PBEsol gives layered perovskite Sr2RuO4 (space group I4/mmm) a volume of 13.3 Å³/atom. Measurements on Sr2RuO4 (I4/mmm) find a volume of 13.56 Å³/atom (diffraction).
r2SCAN predicts that I substituting for Br (3-fold site) in Cs3Li2Br5 (space group Cm) (1 in 15) has a lattice constant a of 7.615 Å, a lattice constant b of 25.41 Å, a lattice constant c of 4.430 Å, a mean distance from the doped site to its 3 nearest neighbours of 2.776 Å and a change in volume per atom of 1.624 %.
PBEsol predicts that Fe₅Al₂Si (space group Fmmm) (remark: doubtful) has a spin polarisation near the Fermi level of 20.55 %.
PBEsol predicts that Sb substituting for Si in Cu2ZnSiS4 (space group Pmn21) (1 in 4) has a net spin moment of the cell of 0.905 μB and a largest spin moment on one atom of 0.121 μB.
r2SCAN+D3(BJ) predicts that the (112̄0) face of In₂Ga₂BAs₅ (space group R3m) (film 6.0 angstroms in thickness) has a calculated band gap of 0.40 eV.
HSE06 gives Sc2CSe (space group R3m) a lattice constant a of 3.786 Å, a lattice constant c of 20.54 Å, a density of 3.534 g/cm³, a mean distance to the nearest neighbour of 2.244 Å and a shortest distance between two atoms of 2.054 Å.
HSE06 predicts that the (100) surface of BaMgY2O5 (space group Immm) (5.6 Å film) has a mean distance to the nearest neighbour of 2.163 Å, a distance between the film's outermost nuclei of 4.321 Å and a shortest distance between two atoms of 1.910 Å.
DD-r2SCANH predicts that Au substituting for Ag in AgC4N3 (space group Ima2) (1 in 6) has a calculated widest gap near the Fermi level of 5.468 eV and a calculated gap between filled and empty levels of 5.468 eV.
MS-PBEl gives Mg₄SnSb (space group P4/mmm) (remark: doubtful) a density of states within about 0.4 eV of the Fermi level of 0.374 states/eV per atom.
r2SCAN predicts that the neutral O vacancy (site 3 of 3) in La₆CO₅ (space group C2/m) (relative to the pure elements, supercell of 36 atoms) has a formation energy of 6.84 eV.
r2SCAN predicts that the (100) surface of SnPtO4 (space group Cmmm) (13.1 Å film) has a mean distance to the nearest neighbour of 1.987 Å, a distance between the film's outermost nuclei of 12.41 Å and a shortest distance between two atoms of 1.941 Å.
HSE06 gives a neutral Cs vacancy (10-fold site) in Cs3GeF7 (space group P4/mbm) (44-atom cell) a calculated widest gap near the Fermi level of 6.913 eV, a calculated gap between filled and empty levels of 0.022 eV, a net spin moment of the cell of 1 μB and a largest spin moment on one atom of 0.381 μB.
SG4 predicts that a substitutional Au impurity at the Pd site (site 2 of 4) in Pd₉Cu₂Bi (space group P4/mmm) (site fraction 1/18) has a substitution energy of -0.12 eV.
HSE06 predicts that LaPt₂Ga (space group P6₃/mmc) has a calculated band gap of 0.00 eV.
PET-MAD-S 1.6 (machine-learned potential) gives the (110) face of Pd₈AuIn₂ (space group C2/m) (film 7.7 angstroms in thickness) a surface energy of 1.57 J/m2.
HSEsol gives a substitutional Co impurity at the Ni site in InNiSn (space group F4̄3m) (site fraction 1/8) a density of states within about 0.4 eV of the Fermi level of 0.314 states/eV per atom.
HISS predicts that the (010) face of Cd₃SSe₂ (space group Cc) (film 6.4 angstroms in thickness) has a calculated smallest direct gap of 2.757 eV.
HSE06 gives the (100) surface of InGa2P3 (space group C2) (11.8 Å film) a calculated band gap of 1.90 eV.
r2SCAN gives a substitutional Hg impurity at the In site (site 2 of 3) in Cu₄In₃Sn (space group Pmm2) (site fraction 1/12) a substitution energy of 0.49 eV.
HSE06 predicts that the neutral W vacancy (site 1 of 2) in Zr₃W₃N₄ (space group C2) (cell size N_atoms = 30) has a density of states within about 0.4 eV of the Fermi level of 0.267 states/eV per atom.
r2SCAN+D3(BJ) gives the neutral Mo vacancy (site 2 of 2) in VMo₂TaS₈ (space group Pmm2) (cell size N_atoms = 24) (remark: doubtful: the cell, or its vacuum, may be too small for this result) a density of states within about 0.4 eV of the Fermi level of 0.360 states/eV per atom.
optPBE-vdW predicts that Zr₈Cr₃Pt (space group C222) has a density of states within about 0.4 eV of the Fermi level of 1.406 states/eV per atom, a spin polarisation near the Fermi level of -1.32 % and a largest spin moment on one atom of 1.429 μB.
PBEsol gives a neutral Li-on-Sn antisite in Li2SnF6 (space group P42/mnm) (36-atom cell, from the pure elements) a formation energy of 9.28 eV.
HSEsol gives Cd₅ZnS₄Te₂ (space group P3m1) a calculated widest gap near the Fermi level of 0.593 eV and a calculated gap between filled and empty levels of 0.593 eV.